First-principles data

Au-Cu-Sn compound Au2CuSn (Fm-3m, #225) by DFT-LDA => volume 17 Å^3/atom
Ir-Co-Pt-Al compound Ir2Co3PtAl2 (Pmmm, #47) by DFT (PBEsol) => volume 13 Å^3/atom
Nb3WSeTe7 (R3m) by rev-vdW-DF2 => volume 26 Å^3/atom
BaSe (P63/mmc) by DFT (PBEsol) => volume 35 Å^3/atom [experiment: BaSe (Fm-3m): volume 35.94 Å³/atom (diffraction)]
C6H14Cl2N2O2Zn (P-1), at 3 GPa by r2SCAN+D3(BJ) => volume 9 Å^3/atom [experiment: C6H14Cl2N2O2Zn (P-1) at ambient pressure: volume 11.14 Å³/atom (150 K, diffraction)]
AgAuCu4 (C2/m), -1.5% uniaxial strain along [010] by r2SCAN meta-GGA => volume 14 Å^3/atom
SnHgZn2S4 (I-42m), -1% biaxial strain in the (001) plane by PET-MAD-S 1.6 (machine-learned potential) => volume 24 Å^3/atom
La-Fe-Ag compound La4FeAg2 (C2/m, #12), at 6 GPa by r2SCAN meta-GGA => volume 24 Å^3/atom
LuSeH (P-6m2, #187) by DFT (PBEsol) => volume 15 Å^3/atom
AgFe2GaTe4 (C2) by PET-OMat-S (machine-learned potential) => volume 30 Å^3/atom
Al6P3AsSb2 (P3m1, #156) by r2SCAN+D4 => volume 23 Å^3/atom
GeSi12C (R3m, #160), +1% biaxial strain in the (0001) plane by r2SCAN meta-GGA => volume 19 Å^3/atom